Computed values

In experiments on unstrained Te2V2O9 (Fdd2), the volume is 13.21 Å³/atom (diffraction). DFT-PBEsol predicts that Te2V2O9 (Fdd2) (+3% biaxial strain in the (001) plane) has a V/N of 13.5 Å3/atom. GFN1-xTB (tight binding) predicts that trigonal GeSi₃C₃Sn (P3m1, No. 156) (+1.5% biaxial strain in the (10-10) plane) has a V/N of 14.3 Å3/atom. As measured, GaSe (P63/mmc) has a volume of 24.24 Å³/atom (diffraction). PBE+D4 predicts that beta-GaSe (P63/mmc) has a V/N of 24.2 Å3/atom. Experiment gives TiSO5 (Pnma) at ambient pressure a volume of 12.95 Å³/atom (298 K, diffraction). DFT-PBEsol predicts that orthorhombic TiSO₅ (Pnma, No. 62) (at 1.5 GPa) has a V/N of 13.5 Å3/atom. Experiment gives unstrained TiN (Fm-3m) a volume of 9.51 Å³/atom (diffraction). DFT (LDA) predicts that titanium mononitride (+2% biaxial strain in the (001) plane) has a V/N of 9.4 Å3/atom. CHGNet 0.3.0+D3(BJ) (machine-learned potential) gives trigonal GaAl₂PAs₂ (P3m1, No. 156) a V/N of 21.6 Å3/atom. rVV10 predicts that PbSnO2 (Cmc21) (at 1.5 GPa) has a V/N of 18.1 Å3/atom. PET-OMAD-S+D3(BJ) (machine-learned potential) gives orthorhombic ordered In₀.₅Al₀.₅P₀.₅Sb₀.₅ (Pmm2, No. 25) (-1% uniaxial strain along [001]) a V/N of 26.0 Å3/atom. rigid-ion Morse (force field) predicts that SnSi3O8 (P2/m) (+0.8% biaxial strain in the (001) plane) has a V/N of 9.3 Å3/atom. DFT-PBEsol gives GdRu2Ge2 (I4/mmm) a V/N of 17.5 Å3/atom. Measurements on unstrained LiCl (Fm-3m) find a volume of 17.00 Å³/atom (diffraction). DFT-PBE gives rock-salt lithium chloride (Fm3̄m, No. 225) (+1.6% uniaxial strain along [001]) a V/N of 17.2 Å3/atom. In the lab, unstrained AlCu (C2/m) shows a volume of 14.03 Å³/atom (diffraction). AM05 gives hexagonal AlCu (P6̄m2, No. 187) (-1% uniaxial strain along [1-100]) a V/N of 13.2 Å3/atom. Experiment gives Fe (Im-3m) a volume of 11.73 Å³/atom (diffraction). LAK gives bcc Fe (Im-3m) (remark: doubtful) a V/N of 12.6 Å3/atom. WC predicts that ScInAlN3 (P3m1) (-1% biaxial strain in the (0001) plane) has a V/N of 10.6 Å3/atom. DFT-r2SCAN predicts that tetragonal Ti₄Co₅Ni (P4/mmm, No. 123) (remark: doubtful) has a V/N of 12.9 Å3/atom. CHGNet 0.3.0 (machine-learned potential) predicts that orthorhombic ordered PbHf₀.₅Ti₀.₅S₃ (Pmm2, No. 25) (at 6 GPa) has a V/N of 22.1 Å3/atom.